DFT results

PBE run on trigonal Ba3P6N8O6 in P-3, trigonal, sheared by +4.5% between the [1-100] and [11-20] axes finished: calculated band gap = 4.55 eV
PBE0 run on BaS2 in Cmmm finished: calculated band gap = 2.65 eV [measured: BaS2 (C2/c): band gap = 2.72 eV (nanostructure, diffuse reflectance)]
PBEsol run on Sn3CO8 in Cmmm finished: calculated band gap = 0.00 eV
PBEsol run on orthorhombic BaCa2Sb2 in Cmc21, orthorhombic (remark: doubtful: the gap is so narrow that the bands may be crossed or inverted) finished: calculated band gap = 0.12 eV
BLYP run on orthorhombic CoCu3 in Cmmm, orthorhombic, ε_[100] = +1%, uniaxial finished: calculated band gap = 0.00 eV
PBEsol run on rhombohedral TaNb3N4 in R-3m, rhombohedral, P = 3 GPa finished: calculated band gap = 0.00 eV
PBE0 run on zinc-blende GaSb in F-43m finished: calculated band gap = 0.94 eV [measured: band gap = 0.72 eV (zinc blende, 300 K, optical absorption)]
PBEsol run on GaAl2AsSb2 in P3m1, +1% biaxial strain in the (11-20) plane finished: calculated band gap = 0.00 eV
LDA run on cubic K2TaVO6 in Fm-3m, cubic, lattice parameters set to K2TaNbO6 values finished: calculated band gap = 0.56 eV
LDA run on rhombohedral RbO3I in R3m, rhombohedral finished: calculated band gap = 2.74 eV [measured: band gap = 4.0 eV (powder)]
r2SCAN run on tetragonal Ca2NbWO6 in P4/m, tetragonal, P = 8 GPa finished: calculated band gap = 0.00 eV
HSE06@PBE run on InGaN2 in P-4m2 finished: calculated band gap = 1.35 eV [measured: In0.5Ga0.5N (alloy, wurtzite, P63mc): band gap = 1.75 eV (film, 295 K, optical absorption)]